hybrid DFT (HSE06) predicts that tetragonal Ga₃La₂Ba [P4/mmm] (with the lattice vectors of CaLa₂Ga₃) has a lowest zone-center optical phonon frequency (negative if imaginary) of 61.79 cm-1.

hybrid DFT (HSE06) predicts that Rb2TaMnF6 [Fm-3m] has a lowest zone-center optical phonon frequency (negative if imaginary) of 53.72 cm-1.

rVV10 gives trigonal Pt₂Hf₃SSe₉ [P3m1] ([1-100] axis strained uniaxially by -1%) a lowest zone-center optical phonon frequency (negative if imaginary) of 12.67 cm-1.

HSE06+D3 gives monoclinic TeSe₂ [C2] a lowest zone-center optical phonon frequency (negative if imaginary) of 95.00 cm-1.

DFT (r2SCAN) gives pyrite iron disulphide [Pa-3] (15 GPa) a lowest zone-center optical phonon frequency (negative if imaginary) of 239.8 cm-1, an average lattice thermal conductivity at 300 K of 74.85 W/mK and an isotopically pure lattice thermal conductivity κ_pure at 300 K, averaged over x, y and z of 82.97 W/mK. As measured, FeS2 (Pa-3) at ambient pressure has a thermal conductivity of 48 W/(m K) (300 K, steady-state longitudinal heat flow).

PBEsol+D3 predicts that tetragonal Bi₂SrBaNa₂ [P-4m2] has a lowest zone-center optical phonon frequency (negative if imaginary) of 43.22 cm-1.

hybrid DFT (HSE06) predicts that orthorhombic Cu₂Si [Immm] has a lowest zone-center optical phonon frequency (negative if imaginary) of 122.8 cm-1.

hybrid DFT (HSE06) gives Ir3Mg [Cmmm] a lowest zone-center optical phonon frequency (negative if imaginary) of 48.14 cm-1.

DFT (r2SCAN) gives W2AlC [P63/mmc] (-0.75% biaxial strain in the (10-10) plane) a lowest zone-center optical phonon frequency (negative if imaginary) of 57.40 cm-1.

DFT (PBEsol) gives orthorhombic Be₂SbN₃ [Cmc2₁] (10 GPa) a lowest zone-center optical phonon frequency (negative if imaginary) of 134.4 cm-1, a mean high-frequency relative permittivity of 6.390 and a static refractive index n(0) averaged over directions of 2.528.

DFT (r2SCAN) predicts that tetragonal Al₂GaZr [I4/mmm] (20 GPa) has a lowest zone-center optical phonon frequency (negative if imaginary) of 97.89 cm-1.

DFT (PBEsol) gives tetragonal Al₃Ru₂Ca [P4/mmm] a lowest zone-center optical phonon frequency (negative if imaginary) of 99.19 cm-1.